Task: estimate the r2SCAN+rVV10 result for double perovskite TiMgLa$_{2}$O$_{6}$.
Answer: bulk modulus B$_{0}$ 163 GPa

Q: What does r2SCAN meta-GGA give for SiC$_{4}$N$_{4}$H$_{10}$ (space group C2/c)?
A: The bulk modulus B$_{0}$ is 38 GPa.

Task: estimate the r2SCAN+rVV10 result for In$_{2}$BaAs$_{2}$ (space group P6$_{3}$/mmc).
Answer: bulk modulus B$_{0}$ 50 GPa

Task: estimate the r2SCAN meta-GGA result for Co$_{3}$FeZr$_{2}$ (space group R-3m).
Answer: bulk modulus B$_{0}$ 157 GPa

Task: estimate the r2SCAN meta-GGA result for MnRb$_{3}$H$_{5}$ (space group I4/mcm).
Answer: bulk modulus B$_{0}$ 15 GPa

Task: estimate the r2SCAN meta-GGA result for V$_{2}$CeO$_{5}$ (space group Pbam).
Answer: bulk modulus B$_{0}$ 174 GPa

Q: What does r2SCAN meta-GGA give for Ga$_{2}$Sr$_{5}$ (space group C2/c)?
A: The bulk modulus B$_{0}$ is 19 GPa.

Task: estimate the r2SCAN+U result for CaGaTiP$_{3}$O$_{12}$ (space group R3c).
Answer: bulk modulus B$_{0}$ 143 GPa

Task: estimate the r2SCAN meta-GGA result for GeVO4 (space group I41md).
Answer: bulk modulus B$_{0}$ 259 GPa

Q: What does r2SCAN meta-GGA give for MnMo$_{2}$WB$_{4}$ (space group Imm2)?
A: The bulk modulus B$_{0}$ is 297 GPa.

Q: What does r2SCAN+U give for Mn$_{2}$NiLi$_{5}$O$_{8}$ (space group C2/m)?
A: The bulk modulus B$_{0}$ is 129 GPa.

Task: estimate the r2SCAN+rVV10 result for TaCrO$_{4}$ (space group I4$_{1}$md).
Answer: bulk modulus B$_{0}$ 240 GPa
Experimentally, TaCrO4 (alloy, P42/mnm) has a bulk modulus of 181 GPa.

Task: estimate the r2SCAN meta-GGA result for Sm3Mg4Ga4 (space group Immm).
Answer: bulk modulus B$_{0}$ 61 GPa

Task: estimate the r2SCAN meta-GGA result for CoNb$_{2}$ (space group I4/mcm).
Answer: bulk modulus B$_{0}$ 210 GPa

Q: What does r2SCAN meta-GGA give for LiHg2 (space group I4/mmm)?
A: The bulk modulus B$_{0}$ is 35 GPa.

Task: estimate the r2SCAN+rVV10 result for YSb3Te6 (space group R3m).
Answer: bulk modulus B$_{0}$ 32 GPa

Q: What does r2SCAN meta-GGA give for Zr$_{8}$O$_{3}$N (space group P2/m)?
A: The bulk modulus B$_{0}$ is 166 GPa.

Task: estimate the r2SCAN meta-GGA result for CoHf$_{2}$As (space group P2$_{1}$/m).
Answer: bulk modulus B$_{0}$ 148 GPa

Task: estimate the r2SCAN+rVV10 result for La3Sb2S (space group P-3m1).
Answer: bulk modulus B$_{0}$ 65 GPa

Q: What does DFT (PBEsol) give for SrCu4Sn2 (space group I4/mcm)?
A: The bulk modulus B$_{0}$ is 88 GPa.

Q: What does r2SCAN+rVV10 give for Sn$_{3}$CuBa$_{2}$ (space group Fmmm)?
A: The bulk modulus B$_{0}$ is 44 GPa.

Task: estimate the r2SCAN+rVV10 result for Y$_{3}$Se$_{2}$ (space group R-3m).
Answer: bulk modulus B$_{0}$ 69 GPa

Task: estimate the r2SCAN+rVV10 result for SnSc$_{2}$Te$_{4}$ (space group C2/m).
Answer: bulk modulus B$_{0}$ 39 GPa

Task: estimate the r2SCAN meta-GGA result for TiZr$_{2}$N$_{2}$ (space group Immm).
Answer: bulk modulus B$_{0}$ 195 GPa